Simulation summary

According to DFT (PBEsol), CaSi₂ (I4/mmm, No. 139) has a density of states within about 0.2 eV of the Fermi level of 0.352 states/eV per atom, a mean Fermi velocity of 9.669 10⁵ m/s, a Drude plasma energy (mean over directions) of 7.389 eV, a Drude plasma energy (along c) of 4.432 eV, a resistivity times mean free path, ρλ (mean over directions) of 10.40 10⁻¹⁶ Ω m² and a resistivity times mean free path, ρλ (in the basal plane) of 8.265 10⁻¹⁶ Ω m².
At the SCAN level, rock-salt SnSb (Fm-3m) (-0.5% uniaxial strain along [001]) shows a volume of 28.6 Å³/atom. Experimentally, unstrained SnSb (Fm-3m) has a volume of 28.79 Å³/atom (diffraction).